First-principles data

PBEsol predicts that D019 Fe3Ga in P63/mmc (-0.8% uniaxial strain along [0001]) has a mean atomic volume of 11.5 Å³/atom. Measurements on unstrained Fe3Ga (Pm-3m) find a volume of 12.45 Å³/atom (diffraction).

LDA+U gives AgAlNi2O4 in I-42m, #121 (+2.4% (110) biaxial strain) (remark: doubtful: the cell isn't fully relaxed) a highest spin moment of any atom of 1.599 μB, a ΔE vs. the undeformed cell of 19.97 meV/atom and an avg. in-plane stress (+ = tension) of 4.367 GPa.

HSE06 predicts that Ca2Ru4Ge2AsP in Amm2 has a N(E) within ~0.4 eV of E_F of 0.331 states/eV per atom, a Voigt–Reuss–Hill shear modulus of 75.42 GPa, a VRH Young's modulus of 186.8 GPa, a maximum zone-centre vibrational frequency of the computational cell of 391.4 cm^-1, an excess enthalpy over a mechanical mixture of I4mm CaRu2GeAs and I4mm CaRu2GeP of -0.501 meV/atom and a Hill-averaged Poisson ratio of 0.239.

PBEsol gives Au5Cr2Ir in I4/mmm, #139 a bulk elastic modulus of 187 GPa.

TM gives Rb2ZnGeTe4 in I-42m a calculated VBM–CBM gap of 0.62 eV.

PBEsol gives TaTi3 in Cmcm, #63 an intrinsic resistivity at 300 K of 68.0 μΩ·cm.

r²SCAN predicts that AlSi2Y2 in Immm, #71 (-0.5% (001) biaxial strain) has a longest Si bond length in the first coordination shell of 2.611 Å and an out-of-plane strain ε_⊥ for the (001) orientation of 0.289 %.

r²SCAN predicts that HgPb2SSe2 in P3m1, #156 (same cell size and shape as Cd2HgSSe2) (remark: doubtful: a control may not isolate what it is meant to, or may not be quite as described) has a lowest zone-center optical phonon frequency (negative if imaginary) of -33.51 cm^-1.

PBEsol predicts that Fe3PbSb2 in P-6m2, #187 has a formation energy of 0.18 eV per atom.

PBEsol predicts that Ba2F2Te2Zn in P-4m2, #115 has a lowest zone-center optical phonon frequency (negative if imaginary) of 60.19 cm^-1, a mean clamped-ion dielectric constant of 5.864 and an isotropically averaged refractive index n(λ → ∞) of 2.422.

MACE-MPA-0 (machine-learned potential) predicts that LaPt2Al2B in P4/mmm has a formation energy of -0.72 eV per atom.

vdW-DF3-opt2 predicts that Cd2MgTe5Zn2 in I-4m2, #119 has a formation energy of -0.48 eV per atom.